Calculated properties

C16H30CrO4P2 [P-1, No. 2] / r²SCAN+rVV10 / volume per atom 9 A^3/atom
LaRhAl [Pnma] / r²SCAN / volume per atom 21 A^3/atom
CoCrHf [Amm2, No. 38] / r²SCAN / volume per atom 15 A^3/atom
CdRbSe3Sm [Cmcm, No. 63] / r²SCAN+rVV10 / volume per atom 30 A^3/atom
AgBa8Rh2 [C2/m, No. 12] / r²SCAN / volume per atom 46 A^3/atom
CsRbIn2Cl8 [I-4] / r²SCAN+rVV10 / volume per atom 33 A^3/atom
CuO6SbTe [P-31c, No. 163] / r²SCAN / volume per atom 12 A^3/atom
Al2N8Si2Sr5 [Pbcn, No. 60] / r²SCAN / volume per atom 14 A^3/atom
Sr2InRuO6 [C2/m] / r²SCAN / volume per atom 13 A^3/atom
C6H10Cu2N20 [P2_1/c, No. 14] / r²SCAN+rVV10 / volume per atom 10 A^3/atom [expt.: volume 10.66 Å³/atom (298 K, diffraction)]
ordered Ba0.375Sr0.25Ca0.375 [Immm, No. 71] / r²SCAN / volume per atom 55 A^3/atom
AgGa3Zn3 [P6_3/m, No. 176] / r²SCAN / volume per atom 16 A^3/atom